Calculations on LaIn2Ga [P4/mmm, #123] with r²SCAN yield a colour CIELAB (L*) of 89, a colour CIELAB (a*) of -1, a colour CIELAB (b*) of 2 and a colour CIELAB (C*) of 2. With r²SCAN, we obtain for K3Yb(BO3)2 [Pnnm, #58] a magnetisation of 0.068 T. Calculations on RaYCuFeO5 [P4mm] with r2SCAN+SOC yield an orbital moments (spins along c, Cu) of 0.065 μB, an orbital moments (spins along c, Fe) of 0.016 μB, an orbital moments (spins along a, Cu) of 0.019 μB and an orbital moments (spins along a, Fe) of 0.015 μB. With r²SCAN, we obtain for Mg2PtAg [P4/mmm, #123] a states at the Fermi level of 0.36 per eV per atom. Calculations on C3H12B5NO10 [P-1] with HSE yield a computed least direct gap of 8.05 eV and a computed band gap with spin-orbit coupling of 8.00 eV. Calculations on Ti2IrAl3 [P63/mmc] with r²SCAN yield a colour CIELAB (L*) of 79, a colour CIELAB (a*) of 0.00, a colour CIELAB (b*) of 8 and a colour CIELAB (C*) of 8. Calculations on MgCu14Ga [Amm2, #38] with r²SCAN yield an electrons per atom (filled shells, Cu 3d) of 9.8, a band centre from the Fermi level (filled shells, Cu 3d) of -3.10 eV, an electrons per atom (filled shells, Ga 4s) of 1.4, a band centre from the Fermi level (filled shells, Ga 4s) of -7.26 eV, an electrons per atom (filled shells, Ga 4p) of 3.1 and a band centre from the Fermi level (filled shells, Ga 4p) of -4.01 eV. Calculations on HfNb2Ga2 [P4/mbm, #127] with r²SCAN yield a field gradient Vzz (Hf) of 2.48 ×10²¹ V/m², a field gradient's asymmetry (Hf) of 0.00, a quadrupole coupling size (Hf) of 202 MHz, a highest NQR line (Hf) of 43.3 MHz, a field gradient Vzz (Nb) of -3.26 ×10²¹ V/m² and a field gradient's asymmetry (Nb) of 0.20. Calculations on Ca2LaPt9 [R-3m, #166] with r²SCAN yield a formation energy of -0.93 eV/atom. With r²SCAN, we obtain for PdSn3 [Cmcm, #63] a volume of 23.3 Å³/atom. In the lab, PdSn3 (Cmce) shows a volume of 22.60 Å³/atom (diffraction). Calculations on Cs3Bi3PaSe8 [R-3m, #166] with r2SCAN+rVV10 yield a field gradient Vzz (Cs) of -11.8 ×10²¹ V/m², a field gradient's asymmetry (Cs) of 0.51, a quadrupole coupling size (Cs) of 0.983 MHz, a highest NQR line (Cs) of 0.205 MHz, a field gradient Vzz (Bi) of 7.83 ×10²¹ V/m² and a field gradient's asymmetry (Bi) of 0.42. Calculations on BiCu3S4 [I-42m] with r²SCAN yield a shear modulus of 19.2 GPa, a Young's modulus of 53.0 GPa, a Poisson ratio of 0.38, a density of 5.42 g/cm³, a hydrostatic bulk modulus of 74.7 GPa and a universal anisotropy index of 0.37. With HSE, we obtain for CsKLiI3 [Cmcm, #63] a computed least direct gap of 4.98 eV, a computed band gap with spin-orbit coupling of 4.66 eV and a computed least direct gap with spin-orbit coupling of 4.66 eV. Calculations on CaB4O6F2 [P-1, #2] with r²SCAN yield an elastic constant (C44) of 7.2 GPa, an elastic constant (C55) of 9.9 GPa, an elastic constant (C66) of 65.6 GPa, an elastic constant (C14) of -7.1 GPa, an elastic constant (C15) of 2.9 GPa and an elastic constant (C16) of -18.0 GPa. With r²SCAN, we obtain for Ca2ScGaSe5 [Cmc21, #36] a nearest neighbours (Ga–Se) of 2.33 Å, a nearest neighbours (Sc–Se) of 2.63 Å and a nearest neighbours (Ca–Se) of 2.96 Å. Calculations on Mn2ZrTe4 [C2/m] with r2SCAN+rVV10 yield a shear modulus of 25.8 GPa, a Young's modulus of 65.3 GPa, a Poisson ratio of 0.27, a density of 6.25 g/cm³, a hydrostatic bulk modulus of 46.0 GPa and a universal anisotropy index of 0.25.